Calculated properties

- Sc$_{2}$ZnSi$_{2}$ in P4/mbm, #127: MACE-MPA-0 (machine-learned potential) bulk modulus 87 GPa
- cubic CsHgCl$_{3}$ in Pm-3m, #221: SevenNet-0 (machine-learned potential) volume 32 Å³/atom; vs observed: volume = 32.20 Å³/atom (diffraction)
- Na2MgI4 in I4/mmm: DFT-PBEsol energy of formation -1.2 eV/atom
- La$_{4}$Se$_{3}$SCl$_{4}$ in Pm, #6, (001) biaxial strain, ε$_{∥}$ = +2.4%, ε$_{⊥}$ = 0: r2SCAN+D3(BJ) mean electronic relative permittivity 5.982, long-wavelength refractive index (mean over directions) 2.446